1. BaRuO4 (#141), using the CaRuO4 cell parameters: hybrid DFT (HSE06) calculated min. direct gap 2.484 eV, maximum local spin moment 1.096 μ_B, median optical transition energy 8.078 eV
2. ScBiSe3 (#11): LDA (VWN) calculated min. direct gap 0.982 eV
3. Li2GeBr4 (#139): hybrid DFT (HSE06) calculated min. direct gap 1.757 eV, orientationally averaged effective hole mass (harmonic average) 0.182 m_e
4. K2I3Br (C2/m): hybrid DFT (HSE06) calculated min. direct gap 2.903 eV
5. CsAlAsH (#156), (0001) biaxial strain, ε = +1.6%: DFT (r2SCAN) calculated min. direct gap 2.154 eV
6. NaNbO2 (#187): hybrid DFT (HSE06) calculated min. direct gap 2.597 eV, orientationally averaged effective hole mass (harmonic average) 0.681 m_e
7. Ag7Zr6F31 (#148), [11-20] axis strained by +1%, remaining dimensions unchanged: hybrid DFT (HSE06) calculated min. direct gap 4.931 eV, strain energy 0.520 meV atom⁻¹, σ_uniaxial (tensile > 0) 1.255 GPa
8. ZnInAsSe (R3m): hybrid DFT (HSE06) calculated min. direct gap 1.044 eV, median optical transition energy 5.231 eV
9. ordered GeSe0.25Te0.75 (#6), at a pressure of 4 GPa: hybrid DFT (HSE06) calculated min. direct gap 0.435 eV
10. HfGe2Si3N8 (Cc): GW (G₀W₀@PBEsol) calculated min. direct gap 4.514 eV
11. K3SF (#221): DSH calculated min. direct gap 4.681 eV, median optical transition energy 8.406 eV
12. CsNaMgPb (#40), uniaxial strain ε = -1.5% along [001]: mTASK calculated min. direct gap 1.016 eV
13. Tl2O2ClBr (#25): HSE06+D3 calculated min. direct gap 1.936 eV
14. Cd2HgZnTe4 (Cm), +1.5% shear strain between [001] and [010]: DFT (PBEsol) calculated min. direct gap 0.278 eV
15. COSe (R3m): QSGW calculated min. direct gap 8.303 eV
16. CuBi3O6 (P2/m): hybrid DFT (HSE06) calculated min. direct gap 1.517 eV
17. C52H62Si2 (#2): M05-2X calculated min. direct gap 2.504 eV
18. Ca4NiSe6 (#167): r²SCANh calculated min. direct gap 0.617 eV
19. Na2SiSe3 (#36), (001) biaxial strain, ε = -1%: DFT (PBEsol) calculated min. direct gap 2.364 eV
20. Zr2GeSiO8 (#82): HSE06@PBE calculated min. direct gap 6.338 eV
21. ordered Ge1.5Si1.5N4 (#146), (0001) biaxial strain, ε = -0.75%: DD-r²SCANH calculated min. direct gap 5.452 eV
22. SnBrI (#62), using the SnClI cell parameters: hybrid DFT (HSE06) calculated min. direct gap 2.949 eV, orientationally averaged effective hole mass (harmonic average) 0.453 m_e
23. PbSnO3 (#148): GLLB-SC calculated min. direct gap 5.428 eV [lab value: PbSnO3 (Fd-3m): band gap = 2.8 eV (powder, UV-vis diffuse reflectance)]
24. ScTaN2O (#99), at a pressure of 10 GPa: hybrid DFT (HSE06) calculated min. direct gap 2.312 eV, single-crystal elastic constant C11 311.1 GPa, single-crystal elastic constant C12 112.6 GPa, single-crystal elastic constant C13 129.6 GPa, single-crystal elastic constant C33 124.5 GPa, single-crystal elastic constant C44 -45.25 GPa